Simulation summary

YSc2O3 in P-3m1 | MACE-MPA-0 (machine-learned potential) | bulk modulus 177 GPa
CrCo3 in Pm-3m | BLYP | density of states within about 0.2 eV of the Fermi level 1.453 states/eV per atom | mean Fermi velocity 2.111 10⁵ m/s
HgZn3S3Se in P3m1 | Stillinger-Weber (force field) | bulk modulus 78 GPa
Co7Au in Fm-3m | DFT (r2SCAN) | formation energy 0.12 eV/atom
Co6FeMn in Cmmm | DFT-PBEsol (remark: doubtful) | net magnetic moment 0.92 μB/atom
C6H4F8N2O6 in P-1, -0.8% biaxial strain in the (100) plane | HSE06+D3 | longest distance from O to its first shell of neighbours 1.424 Å | strain normal to the (100) plane 0.557 %
SnHg2ZnTe4 in P-4m2 | hybrid DFT (HSE06) | formation energy -0.25 eV/atom
ZrNbSi2Bi2 in P4mm | PET-OMAD-S (machine-learned potential) | shear modulus (Hill average) 73.32 GPa | Young's modulus (Hill average) 180.4 GPa | elastic constant C11 181.0 GPa | elastic constant C12 90.00 GPa | elastic constant C13 70.14 GPa | elastic constant C33 181.5 GPa
C8H10N14O4 in P-1 | HSE06+D3 | volume 10.0 Å³/atom; vs experiment: volume 9.96 Å³/atom (150 K, diffraction)
SnMgSSe in P6_3mc, in the CdSnSSe lattice | hybrid DFT (HSE06) | onset of strong absorption (10 per μm) 2.728 eV | reflectance at 589 nm 23.25 % | refractive index at 589 nm 2.863 | extinction coefficient at 589 nm 0.000 | refractive index at 193 nm 2.033 | extinction coefficient at 193 nm 1.534
CrAl in Fd-3m | DFT (LDA) | calculated band gap 0.39 eV
ordered LuIn0.5Ga0.5CO in P3m1 | DFT (r2SCAN) | elastic constant C13 91.13 GPa | elastic constant C33 272.9 GPa | elastic constant C44 65.23 GPa | Poisson's ratio (Hill average) 0.264 | longitudinal speed of sound in a polycrystal 5.577 km/s | transverse speed of sound in a polycrystal 3.158 km/s
RuNiCu3Al5 in P4mm | DFT (r2SCAN) (remark: doubtful) | shear modulus (Hill average) 86.24 GPa | Young's modulus (Hill average) 218.7 GPa | elastic constant C11 232.4 GPa | elastic constant C33 227.6 GPa | Poisson's ratio (Hill average) 0.268 | longitudinal speed of sound in a polycrystal 6.570 km/s
Cr3Ge in Fm-3m, +0.5% (111) biaxial strain | DFT (r2SCAN) | density of states within about 0.2 eV of the Fermi level 0.624 states/eV per atom | mean Fermi velocity 2.407 10⁵ m/s | spin polarisation near the Fermi level -96.14 % | largest spin moment on one atom 2.882 μB | orbital moment of the most magnetic element -0.003 μB | energy relative to the unstrained cell 0.437 meV/atom
C12H8AuN5O3 in C2, -1.5% (001) biaxial strain | rVV10 | mean electron effective mass 2.06 m_e
ordered Sr0.75Ca0.25ZrO3 in P-42m | DFT (r2SCAN) | mean electron effective mass 0.75 m_e
FrLiHgSe2 in I-4m2 | DFT (r2SCAN) | calculated smallest direct gap 1.163 eV
SrRhAs in P213 | DFT (r2SCAN) | formation energy -1.01 eV/atom
IrCaNaH6 in P4/nmm, -0.8% (001) biaxial strain | DFT-PBEsol | volume 10.2 Å³/atom
TiGa4 in Im-3m | MACE-MPA-0 (machine-learned potential) | volume 21.4 Å³/atom
B-niobia in C2/c | DFT (r2SCAN) | volume 12.1 Å³/atom; vs experiment: volume 11.91 Å³/atom (diffraction)
AlPtZr in P-62m, -2% uniaxial deformation along [1-100] | HSE12s+SOC (remark: doubtful: the average over energy may be far from the value at the Fermi level itself, and can even change the other way) | density of states within about 0.2 eV of the Fermi level 0.537 states/eV per atom
AlRhRuTi in F-43m, +2.4% (110) biaxial strain | hybrid DFT (HSE06) | energy relative to the unstrained cell 20.67 meV/atom | mean in-plane stress, positive in tension 10.22 GPa
AlBN2 in R3m, in the GaBN2 lattice | TASK | mean electron effective mass 0.41 m_e